DFT results

| formula | symmetry | system | functional | remark | result | experiment |
|---|---|---|---|---|---|---|
| AlMoNbTi$_{3}$ | I4/mmm, no. 139 | - | DFT-r2SCAN | - | volume 16.5 Å³/atom | - |
| Li$_{2}$Se$_{2}$Sr | P-3m1, no. 164 | - | DD-PBE0 | - | computed band gap 4.21 eV | - |
| AuCaGa$_{2}$Pd | I-4m2, no. 119 | - | PET-OMat-S (machine-learned potential) | - | volume 20.3 Å³/atom | - |
| Be$_{5}$MgS$_{2}$Te$_{4}$ | P3m1, no. 156 | +1.5% uniaxial strain along [0001] | DFT-PBEsol | - | volume 21.0 Å³/atom | - |
| Au$_{2}$Nb | Cmcm, no. 63 | - | DFT-PBEsol | - | formation energy -0.14 eV/atom | - |
| α-PbO2-type GeO$_{2}$ | Pbcn, no. 60 | - | DD-r²SCANH | - | computed band gap 5.26 eV | GeO2 (rutile, P42/mnm): band gap 4.68 eV (10 K, optical absorption) |
| In$_{2}$LaNdO$_{2}$ | Imma, no. 74 | - | DFT-PBEsol | - | density 6.729 g/cm³; mean distance to the nearest neighbour 2.576 Å; lattice constant a 5.670 Å; lattice constant b 5.680 Å; lattice constant c 16.70 Å; mean distance from La to its 4 nearest neighbours 2.339 Å | - |
| GaAl2P2Sb | Imm2 | on the lattice of GaAl2P2As | HSEsol | - | computed band gap 1.34 eV | - |
| Al$_{4}$As$_{5}$B | R3m, no. 160 | - | revTPSS | - | electron effective mass 0.11 m_e | - |
| CuPdZr$_{2}$ | P4/mmm, no. 123 | - | MACE-MPA-0 (machine-learned potential) | - | bulk modulus 114 GPa | - |
| Cu$_{5}$Nb | Cmmm, no. 65 | - | DFT-HSE06 | without LO-TO splitting | highest zone-center phonon 243 cm-1 | - |
| Co$_{2}$FeNPt | P4/mmm, no. 123 | - | SevenNet-0 (machine-learned potential) | - | formation energy -0.06 eV/atom | - |
| Al7P2As5 | R3m | - | HISS | - | computed smallest direct gap 3.386 eV | - |
| HgSeSi | Pmn2$_{1}$, no. 31 | - | DFT-r2SCAN | - | lowest optical phonon at the zone centre (negative if imaginary) 21.51 cm⁻¹ | - |
| CoAg3Zn4 | P4/mmm | - | DFT-HSE06 | - | density of states within about 0.2 eV of the Fermi level 0.226 states/eV per atom | - |
| tetradymite-type Bi$_{2}$Se$_{2}$Te | - | - | PET-OMat-S+D3(BJ) (machine-learned potential) | - | volume 30.1 Å³/atom | volume 29.43 Å³/atom (diffraction) |
| Br$_{6}$Ca$_{2}$InK | R3, no. 146 | - | DFT-r2SCAN | - | formation energy -2.04 eV/atom | - |
| SmIr2Sn2 | I4/mmm | - | HSEsol | - | volume 21.5 Å³/atom | - |
| AlC$_{2}$Ta | P4/mmm, no. 123 | - | r²SCAN-L | - | formation energy -0.22 eV/atom | - |
| CuGeMgPd | F-43m, no. 216 | - | DFT-PBEsol | without LO-TO splitting | highest zone-center phonon 274 cm-1 | - |
| delafossite ScCuO2 | R-3m | - | DFT-HSE06 | - | computed band gap 3.63 eV | optical gap 3.88 eV (3-layer polytype, powder, UV-vis absorption spectra) |
| As$_{4}$GePb$_{2}$Sn | I-4, no. 82 | - | DFT-PBEsol | doubtful: it relaxed to a cell whose proportions differ from the given one's by over 8% | elastic constant C11 95.98 GPa; elastic constant C12 55.32 GPa; elastic constant C13 33.25 GPa; elastic constant C33 25.29 GPa; elastic constant C44 9.61 GPa | - |
| Fe$_{2}$S$_{4}$Sr | I4/m, no. 87 | - | DFT-r2SCAN | - | volume 22.4 Å³/atom | - |
| AgLi2LaP2 | P-3m1 | - | DFT-PBEsol | - | volume 17.4 Å³/atom | - |
| MgGa2Se3Te | P1 | +1.5% uniaxial strain along [010] | DFT-r2SCAN | - | computed smallest direct gap 2.191 eV | - |
| MgPb$_{3}$Se$_{6}$Sn$_{2}$ | C2/m, no. 12 | at 4 GPa | PET-OMat-S (machine-learned potential) | - | volume 25.9 Å³/atom | - |
| As$_{2}$KNaZn$_{2}$ | P-3m1, no. 164 | - | PBE0-1/3 | - | computed smallest direct gap 2.482 eV | - |
| Co$_{3}$MnSe$_{4}$ | P-43m, no. 215 | - | DFT-PBEsol | - | volume 17.5 Å³/atom | - |
| AgAl$_{6}$Ca | P4/mmm, no. 123 | - | r²SCAN-L | - | density of states within about 0.2 eV of the Fermi level 0.186 states/eV per atom | - |
| Mg$_{4}$S$_{5}$Se$_{3}$Zn$_{4}$ | P3m1, no. 156 | - | PET-MAD-S 1.6 (machine-learned potential) | - | lowest optical phonon at the zone centre (negative if imaginary) 25.83 cm⁻¹; mean lattice thermal conductivity at 300 K 10.06 W/(m K); lattice thermal conductivity across the c axis at 300 K 11.90 W/(m K); lattice thermal conductivity along the c axis at 300 K 6.381 W/(m K); mean lattice thermal conductivity at 300 K with a single isotope of each element 10.54 W/(m K) | - |
| Ba2Sn3O8 | C2/m | +1.5% biaxial strain in the (001) plane | DFT-HSE06 | - | computed band gap 3.87 eV | - |
| Pb2Sn3HgSe6 | Cm | on the lattice of Pb2Sn3HgS6 | DFT-r2SCAN | without LO-TO splitting | highest zone-center phonon 187 cm-1 | - |